According to PW91, Gd1 La1 O3 (space group P3m1, No. 156) (under biaxial strain of +2% in the (0001) plane) has a maximum local spin moment of 6.892 μ_B.
According to DFT (r2SCAN), Cd3 Cr1 O6 Zn1 (space group Cc, No. 9) has a maximum local spin moment of 2.110 μ_B.
At the DFT (r2SCAN) level, Ag2 Mn1 O5 Si1 (space group P4/nmm, No. 129) shows a maximum local spin moment of 3.730 μ_B.
At the DFT-PBE level, B1 Co4 Fe2 W6 (space group Fd-3m, No. 227) shows a maximum local spin moment of 0.000 μ_B.
At the hybrid DFT (HSE06) level, O3 Ru1 Sr1 (space group Imma, No. 74) shows a maximum local spin moment of 1.143 μ_B. In the lab, O3 Ru1 Sr1 (Pnma) shows an ordered moment of 1.4 μB (for Ru, neutron powder diffraction).
At the DFT-PBE level, rutile-type CoF2 (under biaxial strain of -1.2% in the (001) plane) shows a maximum local spin moment of 2.588 μ_B, a strain-induced change in total energy of 1.942 meV per atom and an average in-plane normal stress (+ tensile, − compressive) of -1.688 GPa. Experimentally, unstrained CoF2 (rutile, P42/mnm) has an ordered moment of 2.57 μB (powder, for Co, neutron diffraction).
At the vdW-DF-cx level, Mn2 P2 S3 Se3 (space group R3, No. 146) ((0001) in-plane biaxial strain of +1%, no out-of-plane cell relaxation) shows a maximum local spin moment of 4.318 μ_B. In the lab, unstrained MnPS1.5Se1.5 (alloy, layered rhombohedral, MnPSe3 type, R-3) shows an ordered moment of 4.37 μB (for Mn, 15 K, neutron magnetic PDF).
According to PBE+U, BaMn2Sb2O8 (space group R-3) has a maximum local spin moment of 4.590 μ_B.
At the DFT-PBE level, Co3 Mn1 Ti2 (space group Pmma, No. 51) shows a maximum local spin moment of 3.230 μ_B.
At the DFT (LDA) level, VSnS4 (space group P3m1) shows a maximum local spin moment of 1.014 μ_B.
At the vdW-DF-cx level, Mn4 Se1 Te3 (space group Pmm2, No. 25) (sheared by +3.6% between the [100] and [001] axes) shows a maximum local spin moment of 3.818 μ_B.
According to DFT-PBEsol, Cr4 Fe1 Mn1 S8 (space group F-43m, No. 216) (-3% uniaxial deformation along [110], cell otherwise fixed) (remark: not the ground state) has a maximum local spin moment of 3.838 μ_B, a strain-induced change in total energy of 6.436 meV per atom and a uniaxial stress (tension positive) of -3.360 GPa.
At the PBE+U level, Ag1 F11 Fe1 Ti2 (space group C2/m, No. 12) shows a maximum local spin moment of 3.800 μ_B.
According to PBE+U, Ni4 O8 Si1 Ti1 (space group F-43m, No. 216) has a maximum local spin moment of 1.780 μ_B.
According to DFT (r2SCAN), Co1 K1 Nb2 O7 (space group Pmc21, No. 26) has a maximum local spin moment of 2.930 μ_B.
At the DFT-PBE level, filled skutterudite CaFe4Sb12 shows a maximum local spin moment of 0.602 μ_B.